Formula  Symmetry  System  Functional  Remark  Result  experiment
triclinic ZrNb2Si3O12  #1  -  PBEsol  -  D_calc 3.226 g/cm³; average nearest-neighbor distance 1.693 angstrom; lattice constant a 5.750 angstrom; b-axis length 5.855 angstrom; lattice parameter c 8.624 angstrom; avg. NN distance at the Nb site (4 neighbors) 1.914 angstrom  -
hexagonal DyFeNi4  #187  -  PBEsol  -  net spin moment 1.45 μ_B/atom  DyFeNi4 (P6/mmm): saturation moment per atom 0.773 μB
cubic PbHfO3  Pm-3m  -  PBE  -  volume 14.3 Å^3/atom  PbHfO3 (Pbam): volume 14.12 Å³/atom (diffraction)
rhombohedral Ge9Si  #160  (0001) biaxial strain, ε = -1.2%  PET-OMAD-S (machine-learned potential)  -  volume 22.1 Å^3/atom  -
tetragonal GeSi4C5  #82  under uniaxial strain of -2% in the [110] direction  PBEsol  -  lattice parameter c 4.437 angstrom; D_calc 3.849 g/cm³; average nearest-neighbor distance 1.887 angstrom; shortest bond length from C to its first coordination sphere 1.875 angstrom; longest C bond length in the first coordination shell 1.976 angstrom; mean transverse strain ε_trans 0.434 %  -
Al6Se5S  -  two-dimensional (2D) nanosheet  LDA  -  conduction band minimum below the vacuum level 3.93 eV  -
rhombohedral ZrVSiN  #160  -  LDA  -  lattice constant a 3.076 angstrom; lattice parameter c 18.89 angstrom; D_calc 5.930 g/cm³; average nearest-neighbor distance 2.196 angstrom  -
delta-VN  -  -  PBEsol  -  average DOS within approximately ±0.2 eV of the Fermi level 0.826 states/eV per atom; ⟨v_F⟩ 4.515 10⁵ m/s  -
Y2Sc3Ga2N7  Imm2  -  PW91  -  computed VBM–CBM gap 0.80 eV  -
cubic Hg2AuBi  #216  -  LDA  -  average DOS within approximately ±0.2 eV of the Fermi level 0.536 states/eV per atom; ⟨v_F⟩ 7.751 10⁵ m/s  -
cubic NaAg2  #227  -  r²SCAN  -  average DOS within approximately ±0.2 eV of the Fermi level 0.278 states/eV per atom  -
trigonal InGaSeTe  #156  under +5.4% shear between [11-20] and [1-100]  PBE+D3(BJ)  -  average nearest-neighbor distance 2.629 angstrom; shortest bond length from Ga to its first coordination sphere 2.456 angstrom; longest Ga bond length in the first coordination shell 2.694 angstrom  -
hexagonal HfReS2Se2  #187  -  r²SCAN  doubtful: it includes the strain energy of another functional's geometry  heat of formation -0.75 eV atom⁻¹  -
A15 Nb3Sb  -  (001) biaxial strain, ε = +1.6%  PBEsol  -  total energy per atom referenced to zero strain 9.368 meV atom⁻¹; mean biaxial stress (tension positive) 5.513 GPa  -
monoclinic MnSbSe2I  #12  AFM stacking of FM (001) layers  PBE  -  net spin moment 0.00 μ_B/atom  -
tetragonal Ba2Fe2OS2F2  #139  under uniaxial strain of -3.6% in the [001] direction  PBEsol  -  lattice constant a 4.080 angstrom; lattice parameter c 18.41 angstrom; D_calc 5.465 g/cm³; average nearest-neighbor distance 2.399 angstrom; shortest bond length from S to its first coordination sphere 2.570 angstrom; longest S bond length in the first coordination shell 2.570 angstrom  unstrained Ba2Fe2OS2F2 (I4/mmm): a = 4.124, c = 19.088 Å (diffraction)
Sn3N4  I-43d  -  r²SCAN  -  heat of formation 0.23 eV atom⁻¹  -
tetragonal PbTi2SnS6  #123  -  PBE  -  D_calc 4.729 g/cm³; average nearest-neighbor distance 2.573 angstrom; lattice constant a 4.760 angstrom; lattice parameter c 9.517 angstrom; avg. NN distance at the S site (2 neighbors) 2.380 angstrom  -
ThB6  Pm-3m  +1.6% biaxial strain in the (001) plane  MACE-MPA-0 (machine-learned potential)  -  total energy per atom referenced to zero strain 7.075 meV atom⁻¹; mean biaxial stress (tension positive) 6.918 GPa  -
hexagonal CaCdGeP2  #186  under uniaxial strain of +1% in the [11-20] direction  PBEsol  -  total energy per atom referenced to zero strain 0.283 meV atom⁻¹; σ (uniaxial, tension positive) 0.511 GPa  -
dhcp Al  #194  -  revPBE+D3(BJ)  -  incompressibility 92 GPa  Al (Fm-3m): bulk modulus 75.5 GPa (293 K, 99.99% purity)
CuBiF4  R-3m  at 2.5 GPa  PBE  doubtful  direction-averaged hole mass m_h (harmonic mean) 6.467 m₀  -
rhombohedral CdZnS2  #160  -  PET-OMAD-S (machine-learned potential)  -  volume 21.9 Å^3/atom  -
orthorhombic Ga4PAs3  #38  -  WC  -  computed smallest direct gap 0.313 eV  Ga4PAs3 (alloy, F-43m): band gap 1.72 eV (film, photoluminescence)